Simulation summary

Experimentally, bulk Lu2Si2O7 (C2/m) has an optical gap of 7.15 eV (10 K, exciton peak in synchrotron VUV luminescence excitation). We ran HISS on the (010) surface plane of lutetium pyrosilicate (Lu2Si2O7) [P21/c, No. 14] (film 5.3 angstroms in thickness) and found that its calculated smallest valence-to-conduction band gap at the same k-point is 5.982 eV.
We ran HSEsol on the (100) surface of GaAl3BAs5 [Imm2] (7.7 Å film) and found that its calculated smallest valence-to-conduction band gap at the same k-point is 1.460 eV.
When a film with its surfaces parallel to the (001) planes of zinc tungstate (ZnWO4) (~8 Å thick ({101} of the parent tetragonal lattice)) is calculated with HSE12, the calculated smallest valence-to-conduction band gap at the same k-point is 4.035 eV.
When the (110) surface of Ag2PdSnF8 [P-1] (3.7 Å film) is calculated with HSEsol, the calculated smallest valence-to-conduction band gap at the same k-point is 3.210 eV.
Experimentally, bulk SrCuSF (P4/nmm) has a band gap of 3.1 eV. When the (100) surface of SrCuSF [P4/nmm] (9.7 Å film) is calculated with r²SCAN+D4, the calculated smallest valence-to-conduction band gap at the same k-point is 1.958 eV.
We ran GW (G₀W₀@r²SCAN) on the (100) surface of BaCaPb [P4/nmm] (10.5 Å film) and found that its calculated smallest valence-to-conduction band gap at the same k-point is 0.725 eV.
When ordered InSe0.5S0.5 [Pmn21, No. 31] is calculated with rVV10, the calculated smallest valence-to-conduction band gap at the same k-point is 0.153 eV.
We ran LDA on the (010) surface of Mg2HgSe3 [Cc] (12.7 Å film) and found that its calculated smallest valence-to-conduction band gap at the same k-point is 1.476 eV.
We ran PBEsol on a film with its surfaces parallel to the (100) planes of CaRbCsCl4 (t ≈ 8 Å, outermost Ca atoms replaced with Sr) and found that its calculated smallest valence-to-conduction band gap at the same k-point is 4.577 eV.
When a 2D form of Mo4TiS8Se2 [Cm, No. 8] (1L nanosheet) is calculated with HSE06+D3(BJ), the calculated smallest valence-to-conduction band gap at the same k-point is 0.207 eV.
When the (100) BeCa2N2 surface [I4/mmm, No. 139] (film 3.5 angstroms in thickness) is calculated with PBEsol, the calculated smallest valence-to-conduction band gap at the same k-point is 0.405 eV.
When the (101) Sc3GeN surface [P4/mbm, No. 127] (film 3.5 angstroms in thickness) is calculated with r2SCAN, the calculated smallest valence-to-conduction band gap at the same k-point is 0.218 eV.
We ran r2SCAN on the (001) surface plane of potassium tetrachloroaurate (KAuCl4) [P21/c, No. 14] (film 12.0 angstroms in thickness) and found that its calculated smallest valence-to-conduction band gap at the same k-point is 1.784 eV.
We ran HSEsol on AgBS2 [C2/c] and found that its calculated smallest valence-to-conduction band gap at the same k-point is 2.877 eV.
We ran HISS+SOC on the (11-20) Zn2Ba2O2SeTe surface [P3m1, No. 156] (film 10.5 angstroms in thickness) and found that its calculated smallest valence-to-conduction band gap at the same k-point is 2.999 eV.
When a 2D form of ordered Sn0.5Ge0.5In2Te4 [C2/m, No. 12] (2 ML) is calculated with HSE06, the calculated smallest valence-to-conduction band gap at the same k-point is 0.857 eV.